Calculated properties

When a S dopant on a P site (site 1 of 3) in Al2PAs (space group No. 6) (16.7% S doping) is calculated with GGA-PBE (remark: doubtful), the net spin moment of the cell is 0.354 μB and the largest spin moment on one atom is 0.013 μB. When Al2B4PN5 (space group C222) is calculated with HSE06@PBE, the calculated widest gap near the Fermi level is 3.143 eV and the calculated gap between filled and empty levels is 3.143 eV. When the (110) cubic cesium iodide surface (film 16.5 angstroms in thickness) is calculated with GGA-PBEsol (remark: doubtful: it includes the strain energy of another functional's geometry), the surface energy is 0.13 J/m2. When the (110) surface of Co3Fe2Ni (space group Pmm2) (8.1 Å film) is calculated with GGA-PBEsol, the work function is 5.13 eV. When HfNbTi2O8 (space group No. 35) is calculated with GGA-PBEsol, the largest spin moment on one atom is 0.218 μB. We ran PET-OMat-S (machine-learned potential) on InAl4Sb5 (space group No. 160) and found that its volume is 31.4 Å³/atom. When the (101) surface of TiSb2 (space group I4/mcm) (10.8 Å film) is calculated with r2SCAN+SOC (remark: doubtful: it includes the strain energy of another functional's geometry), the surface energy is 0.92 J/m2. We ran GGA-PBE on the (11-20) 2H-copper gallium oxide surface (film 4.5 angstroms in thickness) and found that its electron affinity is 4.19 eV. When the (110) surface of Ru2FeSn (space group Fm-3m) (8.7 Å film) is calculated with GGA-PBE, the density of states within about 0.2 eV of the Fermi level is 1.016 states/eV per atom, the spin polarisation near the Fermi level is 22.45 % and the largest spin moment on one atom is 2.938 μB. When M'-type lutetium tantalate is calculated with SevenNet-l3i5 (machine-learned potential), the volume is 12.6 Å³/atom. As measured, it has a volume of 11.92 Å³/atom (diffraction). We ran DFT-LDA on the (100) CaBe2Ge2 surface (space group No. 129) (film 5.9 angstroms in thickness) (remark: doubtful) and found that its density of states within about 0.2 eV of the Fermi level is 0.458 states/eV per atom. We ran GGA-PBE on a slab cut parallel to the (100) plane of SrCaTi2O6 (ca. 8 Å thick, outermost oxygen exchanged for sulfur) and found that its mean distance to the nearest neighbour is 2.080 Å, its height between the outermost atoms is 8.776 Å and its distance from a replaced site to the nearest atom of the rest of the film is 2.269 Å. When the (001) ZrTi4N5 surface (space group No. 71) (film 15.1 angstroms in thickness) is calculated with GGA-PBEsol, the mean distance to the nearest neighbour is 2.065 Å, the distance between the film's outermost nuclei is 13.60 Å and the shortest distance between two atoms is 1.970 Å. When ScInO3 (space group No. 155) is calculated with GGA-PBEsol, the formation energy is -2.62 eV/atom. When the (0001) surface of Sc2O3 (space group R-3c) (9.6 Å film) is calculated with WC, the calculated smallest direct gap is 4.215 eV. Measurements on bulk Sc2O3 (cubic, Ia-3) find a band gap of 6.0 eV. When SnSiO4 (space group No. 20) is calculated with HSE, the calculated band gap is 4.92 eV. We ran RPBE on the (11-20) In3P2As surface (space group No. 156) (film 8.4 angstroms in thickness) and found that its ionization potential is 5.04 eV. When In2GaSbAs2 (space group P3m1) is calculated with GGA-PBEsol, the density of states within about 0.2 eV of the Fermi level is 0.080 states/eV per atom. We ran GGA-PBE on a S dopant on a P site (site 1 of 3) in NaGe3P3 (space group No. 26) (1 of 12 replaced) and found that its lattice constant a is 3.719 Å, its lattice constant b is 8.488 Å, its lattice constant c is 10.46 Å, its mean distance from the doped site to its 3 nearest neighbours is 2.402 Å and its change in volume per atom is 0.403 %. We ran GGA-PBE on the (100) rutile molybdenum dioxide surface (film 7.0 angstroms in thickness) (remark: doubtful) and found that its density of states within about 0.2 eV of the Fermi level is 0.846 states/eV per atom and its largest spin moment on one atom is 1.169 μB. When SrCaZrTiO6 (space group No. 82) is calculated with HSE, the calculated band gap is 4.30 eV. When the (11-20) WZ aluminum arsenide surface (film 10.0 angstroms in thickness) is calculated with GGA-PBE, the ionization potential is 5.35 eV. Experiment gives AlAs (F-43m) an ionisation energy of 6 eV. When the (001) scheelite-type barium tungstate surface (space group No. 88) (film 9.7 angstroms in thickness) is calculated with HSE06@PBE, the calculated smallest direct gap is 6.263 eV. When the (100) Ge5C surface (space group No. 44) (film 5.7 angstroms in thickness) is calculated with GGA-PBE, the density of states within about 0.2 eV of the Fermi level is 0.406 states/eV per atom.